We ran r2SCAN meta-GGA on InF3 (space group R-3c, no. 167) (external pressure of 15 GPa) (remark: without LO-TO splitting) and found that its highest Γ-point phonon frequency is 633 cm-1.
When fluorite-type CoSi2 (space group Fm-3m) (-1.5% biaxial strain in the (001) plane) is calculated with DFT-LDA (remark: without LO-TO splitting), the highest Γ-point phonon frequency is 365 cm-1.
In experiments on unstrained InP (zinc blende, F-43m), the highest zone-centre phonon is 302 cm⁻¹ (confocal micro-Raman). When InP (uniaxial [001] strain of +0.8%) is calculated with GGA-PBEsol (remark: without LO-TO splitting), the highest Γ-point phonon frequency is 296 cm-1.
We ran WC on InPd (space group Pm-3m, no. 221) (remark: without LO-TO splitting) and found that its highest Γ-point phonon frequency is 147 cm-1.
In experiments on SiC (3C (zinc blende), F-43m), the highest zone-centre phonon is 797.5 cm⁻¹ (292 K, FTIR reflectance). When SiC (space group P-6m2, no. 187) is calculated with GFN1-xTB (tight binding) (remark: without LO-TO splitting), the highest Γ-point phonon frequency is 891 cm-1.
When Sn4Cu2AuCo (space group P2/m, no. 10) is calculated with MACE-MPA-0 (machine-learned potential) (remark: without LO-TO splitting), the highest Γ-point phonon frequency is 209 cm-1.
We ran r2SCAN meta-GGA on half-Heusler SnPdHf (remark: without LO-TO splitting) and found that its highest Γ-point phonon frequency is 191 cm-1.
We ran GGA-PBE on InScNAs (space group P3m1) (remark: without LO-TO splitting) and found that its highest Γ-point phonon frequency is 453 cm-1.
We ran r2SCAN meta-GGA on MgSiP2 (space group P3m1, no. 156) (remark: without LO-TO splitting) and found that its highest Γ-point phonon frequency is 563 cm-1.
When a nanosheet of CoCl2 (uniaxial strain of +0.75% parallel to the shortest primitive vector) is calculated with PW91 (remark: without LO-TO splitting), the highest Γ-point phonon frequency is 252 cm-1.
When Ge2SeTe (space group R-3m) is calculated with GGA-PBEsol (remark: without LO-TO splitting), the highest Γ-point phonon frequency is 171 cm-1.
When NiPtGeSi (space group Pm, no. 6) is calculated with PET-OMat-S (machine-learned potential) (remark: without LO-TO splitting), the highest Γ-point phonon frequency is 380 cm-1.
We ran PET-OMat-S (machine-learned potential) on Fe2BiTiO6 (space group R3, no. 146) (remark: not the ground state; without LO-TO splitting) and found that its highest Γ-point phonon frequency is 610 cm-1.
When AuFeB8 (space group C2/m, no. 12) is calculated with PET-OMat-S (machine-learned potential) (remark: without LO-TO splitting), the highest Γ-point phonon frequency is 1077 cm-1.
When Fe2Co3Ni3 (space group P-4m2) is calculated with PET-OMat-S (machine-learned potential) (remark: without LO-TO splitting), the highest Γ-point phonon frequency is 275 cm-1.
We ran DFT-LDA on delafossite AlAuO2 (space group R-3m, no. 166) (remark: without LO-TO splitting) and found that its highest Γ-point phonon frequency is 718 cm-1.
When RuCo (space group Pm-3m, no. 221) (lattice parameters set to CoFe values) is calculated with PET-OMat-S (machine-learned potential) (remark: without LO-TO splitting), the highest Γ-point phonon frequency is 247 cm-1.
When As2SeTe2 (space group R-3m) is calculated with PET-OMAD-S+D3(BJ) (machine-learned potential) (remark: without LO-TO splitting), the highest Γ-point phonon frequency is 213 cm-1.
Measurements on CdS (F-43m) find a highest zone-centre phonon of 246 cm⁻¹ (film, 4.1 nm, 100 K, in situ resonant Raman). When zinc-blende CdS (space group F-43m, no. 216) is calculated with GGA-PBE (remark: without LO-TO splitting), the highest Γ-point phonon frequency is 216 cm-1.
When 4H-GeC (space group P63mc, no. 186) (biaxially strained by -2% in the (0001) plane) is calculated with DFT-LDA (remark: without LO-TO splitting), the highest Γ-point phonon frequency is 810 cm-1.
When Ru2Ni (space group P-3m1, no. 164) is calculated with GGA-PBEsol (remark: without LO-TO splitting), the highest Γ-point phonon frequency is 259 cm-1.
When HgTe (zinc blende, F-43m) is measured, the highest zone-centre phonon is 116 cm⁻¹ (film, 1.5 K, resonant Raman scattering). We ran GGA-PBE on HgTe (space group P3221, no. 154) (+1% (0001) biaxial strain, out-of-plane dimension fixed) (remark: without LO-TO splitting) and found that its highest Γ-point phonon frequency is 170 cm-1.
We ran PET-OMAD-S (machine-learned potential) on SbTe4 (space group P4/mcc, no. 124) (remark: without LO-TO splitting) and found that its highest Γ-point phonon frequency is 152 cm-1.
When ordered WSe1.5Te0.5 (space group Pmc21, no. 26) is calculated with PET-OMat-S+D3(BJ) (machine-learned potential) (remark: without LO-TO splitting), the highest Γ-point phonon frequency is 292 cm-1.